Simulation summary

At the PW91 level, cubic TaSi (space group Pm-3m) shows a ΔHf of -0.04 eV atom⁻¹.

At the rSCAN level, monoclinic Ga2AlP2Sb (space group Cm) shows a calculated E_gap of 1.05 eV.

According to PBEsol, hexagonal BN (space group P-6m2) has an atomic volume of 5.8 Å³ per atom. When BN (F-43m) is measured, the volume is 5.91 Å³/atom (diffraction).

According to LDA, AlAs has an atomic volume of 22.4 Å³ per atom. In the lab, it shows a volume of 22.67 Å³/atom (diffraction).

According to optB88-vdW, SrCd2Ga2 (space group I4/mmm) has a N(E) within ~0.2 eV of EF of 0.346 states/eV per atom.

According to PBE, rhombohedral ScGaN2 (space group R3m) has a hole eff. mass (directional harmonic avg.) of 0.840 m_0.

According to PBEsol, rutile MgF2 (space group P42/mnm) (remark: doubtful; without LO-TO splitting) has a highest Γ-point phonon frequency of 501 1/cm. Measurements on it find a highest zone-centre phonon of 515 cm⁻¹ (polarized Raman scattering at room temperature).

At the PBE level, InAl2As2Sb (space group I-4m2) (on the lattice of InAl2P2Sb) shows a conduction-band effective mass of 0.10 m_0.

According to PBE, fluorite-type PbF2 has a conduction-band effective mass of 0.68 m_0.

According to PBEsol, cubic CdO (space group Fm-3m) (4 GPa) has a bulk modulus B0 of 166 GPa. In the lab, CdO (halite, Fm-3m) at ambient pressure shows a bulk modulus of 148 GPa (static compression).

At the PET-OMAD-S (machine-learned potential) level, BeTe (space group F-43m) shows a lattice thermal conductivity at 300 K, averaged over x, y and z of 88.47 W/m-K and an orientation-averaged phonon thermal conductivity at 300 K for isotopically pure material of 170.8 W/m-K.

According to r²SCAN, MoGe (space group P-6m2) has an electrical resistivity at 300 K of 15.0 μΩ·cm.

According to PBE, sobolevskite (PdBi) (space group P63/mmc) (on the lattice of PdTe) has a calculated E_gap of 0.00 eV. Experiment gives unstrained PdBi (orthorhombic, Cmc21) a band gap of 0 eV (a metal, no gap).

At the PBE level, HfWN (space group P3m1) shows a N(E) within ~0.2 eV of EF of 0.312 states/eV per atom and an average Fermi velocity of 6.219 10⁵ m/s.

At the PET-OMAD-S (machine-learned potential) level, tetragonal GaAlN2 (space group P-4m2) shows a Hill-averaged shear modulus GH of 106.2 GPa, an E_Hill of 267.8 GPa, a second-order elastic constant C11 of 357.1 GPa, a second-order elastic constant C12 of 59.97 GPa, a second-order elastic constant C13 of 145.9 GPa and a second-order elastic constant C33 of 267.1 GPa.

According to MS2, Li3Sb (space group Fm-3m) (-1.6% biaxial strain in the (001) plane) has a hole eff. mass (directional harmonic avg.) of 0.293 m_0, an E(ε) − E(0) of 1.270 meV atom⁻¹ and a ⟨σ∥⟩ (tension positive) of -0.743 GPa.